First-principles data

GFN1-xTB (tight binding) run on Ge₇Si₃ (space group R3m), at 1 GPa finished: cell volume per atom = 23.3 Å3/atom
r²SCAN run on In₂PAs (space group P-4m2) (remark: without LO-TO splitting) finished: ω_max(Γ) = 318 1/cm
GGA-PBEsol run on Hf2GeSiO8 (space group I-4) finished: C33 = 356.3 GPa, C44 = 83.65 GPa, polycrystalline Poisson's ratio ν (Hill average) = 0.315, polycrystalline P-wave velocity = 6.850 km s⁻¹, S-wave velocity of the polycrystalline material = 3.559 km s⁻¹, θ_D from elastic constants = 552.3 K
GGA-PBE run on CrPdO₂ (space group C2/m) finished: highest spin magnetic moment among all atomic sites = 2.631 μB [experiment: CrPdO2 (R-3m): ordered moment 2.2 μB (for Cr, at 2 K, by neutron diffraction, on a single crystal)]
GGA-PBEsol run on Al₃InO₆ (space group R3), +0.8% biaxial strain in the (0001) plane finished: lattice constant a = 5.005 angstrom, unit cell dimension c = 13.25 angstrom, theoretical density = 5.055 g/cm3, ⟨d_NN⟩ = 1.907 angstrom, shortest bond length from In to its first coordination sphere = 2.075 angstrom, first-shell In bond distance (max.) = 2.289 angstrom
GGA-PBE run on CuMg₃O₄ (space group P2/m) finished: compression modulus = 154 GPa
MACE-MPA-0 (machine-learned potential) run on parkerite-type Bi₂Pd₃Se₂, +3% biaxial strain in the (010) plane finished: cell volume per atom = 23.3 Å3/atom
DFT-LDA run on ZnSeCl (space group P2₁/m) finished: cell volume per atom = 21.2 Å3/atom
PW91 run on PtSe2, sheet, +1.2% uniaxial strain in its plane, at right angles to a shortest lattice vector (remark: doubtful) finished: electron band mass = 0.29 m_e
GGA-PBEsol run on AlNiCo (space group F-43m) finished: average DOS within approximately ±0.2 eV of the Fermi level = 1.666 states/eV per atom, mean Fermi speed = 1.670 10⁵ m/s, spin polarization ratio near the Fermi energy = -70.52 %, highest spin magnetic moment among all atomic sites = 1.309 μB, ħω_p (directional average) = 5.405 eV, bulk resistivity × MFP, directional mean = 8.893 10⁻¹⁶ Ω m²
PBE+D3(BJ) run on gray antimony (Sb), -1% biaxial strain in the (0001) plane finished: strain energy per atom = 2.044 meV atom⁻¹, mean biaxial stress (tension positive) = -0.999 GPa
r²SCAN run on W2Mo (space group P-3m1) finished: frequency of the lowest Γ-point optical mode (negative values denote imaginary frequencies) = 164.1 1/cm
PBEsol+U run on TiHfMg₄S₈ (space group P222₁) finished: electron band mass = 0.92 m_e
r²SCAN run on SnAg₂BaS₄ (space group I222), +1% biaxial strain in the (001) plane, other dimensions held finished: ⟨d_NN⟩ = 2.542 angstrom, shortest bond length from S to its first coordination sphere = 2.412 angstrom, first-shell S bond distance (max.) = 2.466 angstrom
DFT-LDA run on SnGeO₂ (space group Cm) finished: hole effective mass (harmonic mean over directions) = 1.020 m_e
HSE run on gamma-CuI (space group F-43m), +2% biaxial strain in the (111) plane finished: calculated minimum direct band gap = 1.972 eV [experiment: unstrained CuI (sphalerite, F-43m): band gap 3.06 eV (298 K)]
SevenNet-0 (machine-learned potential) run on Sc₂Cd₃O₆ (space group R3m) finished: heat of formation = -2.11 eV atom⁻¹
MS2 run on W3Nb3Al2C4 (space group P3m1) finished: average DOS within approximately ±0.4 eV of the Fermi level = 0.473 states/eV per atom
PET-MAD-S 1.6 (machine-learned potential) run on InAlN2 (space group C2/m) finished: cell volume per atom = 10.6 Å3/atom
r²SCAN+rVV10 run on GeSc₂Se₄, isolated sheet, +0.75% biaxial strain in its plane finished: strain energy per atom = 0.836 meV atom⁻¹, mean in-plane stress (σ_xx + σ_yy)/2 (negative in compression) = 1.126 N/m
PET-MAD-S 1.6 (machine-learned potential) run on columbite titanium dioxide, +1% uniaxial strain along [010] finished: cell volume per atom = 10.3 Å3/atom [experiment: unstrained TiO2 (P42/mnm): volume 10.41 Å³/atom (diffraction)]
MACE-MPA-0 (machine-learned potential) run on InScN₂ (space group Pmn2₁), +1.6% uniaxial strain along [001] finished: cell volume per atom = 15.5 Å3/atom
GGA-PBE run on Li₂Ca (space group I4/mmm) finished: calculated E_gap = 0.00 eV
PET-OMat-S (machine-learned potential) run on manganese selenide (space group R-3m) finished: cell volume per atom = 19.9 Å3/atom [experiment: MnSe (P63mc): volume 24.70 Å³/atom (diffraction)]
RPBE run on sodium carbonate (space group C2/m) finished: cell volume per atom = 12.8 Å3/atom [experiment: volume 11.39 Å³/atom (110 K, diffraction)]
MACE-MPA-0+D3(BJ) (machine-learned potential) run on NaLiS2 (space group P3m1) finished: polycrystalline shear modulus in the Voigt-Reuss-Hill approximation = 13.05 GPa, VRH Young's modulus = 34.62 GPa, frequency of the highest optical mode at Γ in the computed cell = 469.8 1/cm, energy difference ΔE with respect to the P63/mmc ordered configuration = 27.36 meV atom⁻¹, polycrystalline Poisson's ratio ν (Hill average) = 0.327, polycrystalline P-wave velocity = 4.897 km s⁻¹
GGA-PBE run on CdMg₂PAs (space group P3m1), +1.2% biaxial strain in the (0001) plane finished: cell volume per atom = 21.6 Å3/atom
GFN1-xTB (tight binding) run on wurtzite aluminum arsenide (space group P6₃mc) finished: C44 = 22.03 GPa, polycrystalline Poisson's ratio ν (Hill average) = 0.320, empirical-model Hv = 4.140 GPa, polycrystalline P-wave velocity = 5.157 km s⁻¹, S-wave velocity of the polycrystalline material = 2.651 km s⁻¹, θ_D from elastic constants = 317.0 K [experiment: AlAs (F-43m): Knoop hardness 5 GPa, longitudinal speed of sound 5.7 km/s (approximate, derived from GaAs/AlAs superlattice line frequencies with elastic model, along growth axis, Raman folded acoustic phonons), Debye temperature 416 K (single crystal); AlAs (zincblende, F-43m): Poisson's ratio 0.26]
PET-OMat-S (machine-learned potential) run on ZnK₃Cl₅ (space group I4/mcm) finished: C44 = 9.42 GPa
PET-OMat-S (machine-learned potential) run on CuMnCl4 (space group Cmmm) (remark: doubtful: it relaxed to a cell whose proportions differ from the given one's by over 8%) finished: cell volume per atom = 23.7 Å3/atom
PET-OMat-S (machine-learned potential) run on HfIn (space group Pm-3m) (remark: without LO-TO splitting) finished: ω_max(Γ) = 142 1/cm
optB88-vdW run on C11b niobium disilicide finished: average DOS within approximately ±0.2 eV of the Fermi level = 0.324 states/eV per atom